DFT results

formula  symmetry  case  method  remark  net magnetic moment [μB/atom]  experiment
CoFeSi  Pnma, No. 62  +2.4% biaxial strain in the (010) plane  LDA  -  0.24  -
Ca2O4V  Pbam, No. 55  spins ferromagnetic  LDA  -  0.14  -
Cl6FeIn2Pb  R-3, No. 148  -  r2SCAN  -  0.40  -
O8U3  Cmmm, No. 65  +1.5% biaxial strain in the (010) plane  r2SCAN  -  0.18  -
Au2Ti  I4/mmm, No. 139  -  LDA  -  0.00  -
Mn3Pt  P-4m2, No. 115  +4.5% biaxial strain in the (100) plane, other dimensions held  PBEsol  -  0.00  -
Ba2LuO6Ru  Fm-3m, No. 225  started as Fm-3m  r2SCAN  -  0.30  -
MnCo4Te6  R-3  -1% biaxial strain in the (0001) plane  PBEsol  not the ground state  0.30  -
FeMnTi2  Pm-3m, No. 221  -  LDA  -  0.08  -
Hf5MoCo4  P4/mmm  -  PBEsol+SOC  -  0.19  -
AgGaMn2Se4  I-42m, No. 121  -  r2SCAN  not the ground state  1.25  -
Fe2Y  Fd-3m, No. 227  -  r2SCAN  -  1.24  saturation moment per atom = 0.967 μB (0 K)
CuFe3Pt4  P4/mmm, No. 123  -  LDA  -  1.19  -
AlCoMnRh  P42/mmc, No. 131  -  PBEsol  -  1.01  -
CrMn2O6Zn  R3, No. 146  -  TM  -  0.40  -
CoGaU  P-62m, No. 189  +0.8% biaxial strain in the (0001) plane  r2SCAN  doubtful  0.52  unstrained CoGaU (P-62m): saturation moment per atom = 0.2167 μB (spontaneous magnetization)
AlGa2Gd3Ni3  Amm2, No. 38  -  PBEsol  -  2.37  -
CoNiPd  Imm2, No. 44  +1.6% biaxial strain in the (001) plane  r2SCAN  -  1.02  -
Co2CuRu2  I4mm, No. 107  -  rVV10  -  0.15  -
Nb3O8V  Pmmm, No. 47  -2.4% uniaxial strain along [100], other dimensions held  PBEsol  -  0.17  -
GaMnPd2  Fm-3m, No. 225  on the lattice of Co2MnGa  rVV10  -  0.92  -
La2LiO6Ru  C2/m, No. 12  -  r2SCAN  -  0.30  -
Co3Fe2Pt  P-3m1, No. 164  +2.4% uniaxial strain along [0001], other dimensions held  PBEsol  -  1.77  -
Co9FeN3Ni2  P-3m1, No. 164  -  PBEsol+SOC  -  1.15  -
Rh2O3(II)-type Fe2O3  -  -1.5% biaxial strain in the (100) plane  PBEsol  -  0.40  unstrained Fe2O3 (γ, defect spinel, Fd-3m): saturation moment per atom = 0.5 μB
CrFePt6  P4/mmm, No. 123  +1.6% biaxial strain in the (110) plane, other dimensions held  v2-sregTM  -  0.95  -
Cu2GaMnSe4  I-42m, No. 121  -  HSE06  -  0.50  -
FeO4Zn3  Amm2, No. 38  spins up-up-down  PBEsol  -  0.17  -
CoMnP  P4/nmm, No. 129  -  PBEsol  -  0.89  CoMnP (Pnma): saturation moment per atom = 1 μB (approximate)
AlCo4Ti5  P4/mmm, No. 123  -  PBEsol  doubtful  0.21  -
MgMnNi6  P-6m2, No. 187  -  r2SCAN  -  0.89  -
Co2PdPt  Pmmm, No. 47  -  HSE06  -  1.26  -